Calculated properties

hcp elemental tin | DFT-r2SCAN | frequency of the lowest Γ-point optical mode (negative values denote imaginary frequencies): 18.98 cm-1
LiSnNO (space group #59) | DFT-PBEsol | theoretical minimum direct band gap: 1.133 eV
Cd2SnSe3S (space group #8) | PET-MAD-S 1.6 (machine-learned potential) (remark: without LO-TO splitting) | highest phonon wavenumber at q = 0 (without LO–TO splitting): 324 cm-1
HgCuSSe (space group #156) | DFT-PBEsol | formation energy from the elements: -0.11 eV per atom
NbMoInC (space group #164) | SevenNet-l3i5 (machine-learned potential) | average volume per atom: 15.6 A^3/atom
Sr2BiI (space group P4/mmm), on the lattice of Ca2BiI | WC | B0: 53 GPa
CaMg2Ag4 (space group I4/mmm) | DFT-PBEsol | formation energy from the elements: -0.25 eV per atom
MgCdTe2 (space group Amm2), +2% uniaxial strain along [010] | SOGGA | theoretical minimum direct band gap: 1.413 eV
Cd2ZnS2Se (space group #156), at p = 1.5 GPa | Stillinger-Weber (force field) (remark: without LO-TO splitting) | highest phonon wavenumber at q = 0 (without LO–TO splitting): 431 cm-1
LaMnNP (space group #129), without spin polarization | DFT-HSE06 | D(E) averaged from about 0.4 eV below to about 0.4 eV above EF: 0.388 states/eV per atom | energy relative to the FM-initialized state: 839.5 meV per Mn atom
C16H4Cl4N4 (space group #2), -0.5% equibiaxial strain in (010) | GW (G₀W₀@HSE06) | theoretical Eg: 3.37 eV
W2AlPt (space group #47) | DFT-PBEsol | frequency of the lowest Γ-point optical mode (negative values denote imaginary frequencies): 42.30 cm-1
AuAlSiSe4 (space group #82) | SevenNet-0 (machine-learned potential) | average volume per atom: 24.9 A^3/atom
KH2PO3S (space group #8) | DFT-r2SCAN | a-axis lattice constant: 6.493 Å | b: 6.291 Å | length of lattice vector c: 5.894 Å | theoretical density: 2.224 g cm⁻³ | average nearest-neighbour interatomic distance: 1.489 Å | β angle of the conventional unit cell: 109.3 degrees; vs experiment: a = 6.549, b = 6.317, c = 5.894 Å (293 K, X-ray diffraction, on the paper's own axes)
InScZnO4 (space group R3m), +2% biaxial strain in the (0001) plane, other dimensions held | revTPSS | hole eff. mass (directional harmonic avg.): 0.850 m0
Mo4CrSi3 (space group I4/mcm), +1% biaxial strain in the (100) plane | DFT-r2SCAN | average volume per atom: 13.9 A^3/atom
PdNi2 (space group #164), +0.75% equibiaxial strain in (0001) | PBEsol+DMFT | theoretical Eg: 0.00 eV
Fe2Pt3Pd7 (space group #12) | DFT-r2SCAN | total magnetic moment per atom: 0.83 μ_B/atom
Ba2CdN2 (space group #139), +0.5% uniaxial strain parallel to [110] | DFT-r2SCAN | strain energy per atom: 0.084 meV per atom | uniaxial stress (tension positive): 0.372 GPa
calcium tin oxide (space group #148) | rigid-ion Morse (force field) | C44: 64.32 GPa | VRH Poisson's ratio: 0.297 | longitudinal wave speed cL in a polycrystal: 6.593 km s⁻¹ | polycrystalline shear wave velocity: 3.541 km s⁻¹ | Debye temperature ΘD from the average sound velocity: 496.0 K; vs experiment: CaSnO3 (orthorhombic, Pnma): longitudinal speed of sound 6.97 km/s (polycrystal); CaSnO3 (perovskite structure, Pnma): transverse speed of sound 3.87 km/s (polycrystal)
Cs2Ca2PAs (space group P4mm) | DFT-HSE06 | energy at which optical absorption first reaches 10 per micrometre: 2.909 eV | reflectance at 589 nm: 21.90 % | n at 589 nm: 2.759 | extinction coefficient at 589 nm: 0.000 | n at 193 nm: 0.796 | extinction coefficient at 193 nm: 1.444
C23H12F3NO6S4 (space group #2), at p = 2 GPa | OFR2 | hole eff. mass (directional harmonic avg.): 4.223 m0
stannite-type Cu2MnGeSe4 | PET-OMat-S (machine-learned potential) | Hill-averaged shear modulus GH: 22.28 GPa | VRH Young's modulus: 59.25 GPa | C11: 77.09 GPa | C12: 52.29 GPa | C13: 46.81 GPa | C33: 75.58 GPa
C3Cl3N3 (space group #15) | rVV10 | electron effective mass: 2.13 m0
neptunium(III) chloride (space group #176) | HISS | largest on-site spin moment: 3.795 Bohr magnetons
C7H8O2S (space group P-1) | r2SCAN+D3(BJ) | average volume per atom: 9.5 A^3/atom; vs experiment: volume 10.32 Å³/atom (293 K, diffraction)
TiCoNi2 (space group #123), +2% equibiaxial strain in (001) | mBEEF | D(E) averaged from about 0.2 eV below to about 0.2 eV above EF: 0.447 states/eV per atom | average Fermi velocity: 2.128 10⁵ m/s | spin polarization around the Fermi energy: -88.38 % | largest on-site spin moment: 1.021 Bohr magnetons | strain energy per atom: 9.824 meV per atom | average in-plane stress (tensile positive): 6.061 GPa
NiCu6Zn (space group #123), +1.5% equibiaxial strain in (001) | BLYP | D(E) averaged from about 0.2 eV below to about 0.2 eV above EF: 0.337 states/eV per atom
V2CoGa (space group Immm) | MACE-MPA-0 (machine-learned potential) (remark: doubtful: it relaxed to a cell whose proportions differ from the given one's by over 8%) | average volume per atom: 12.7 A^3/atom
C2Cl2FNS (space group P212121), +3.6% biaxial strain in the (001) plane, other dimensions held | HSE06+D3 | electron effective mass: 2.99 m0
HgZn3Se4 (space group P-4m2) | DFT-PBEsol | electron effective mass: 0.05 m0
Ti3AuIn2 (space group #123) | DFT-PBEsol | frequency of the lowest Γ-point optical mode (negative values denote imaginary frequencies): 70.46 cm-1